When tetragonal Cd₃P₂ is calculated with BLYP, the lattice constant a is 9.074 Å and the lattice constant c is 12.841 Å. Experimentally, it has a = 8.75, c = 12.28 Å (Zn3P2 type). We ran r2SCAN0 on Ruddlesden-Popper Ba₃Zr₂S₇ (space group No. 136) and found that its lattice constant a is 7.106 Å and its lattice constant c is 25.415 Å. As measured, it has a = 7.071, c = 25.418 Å (n=2 Ruddlesden-Popper, tetragonal, single crystal, 100 K, single-crystal X-ray diffraction).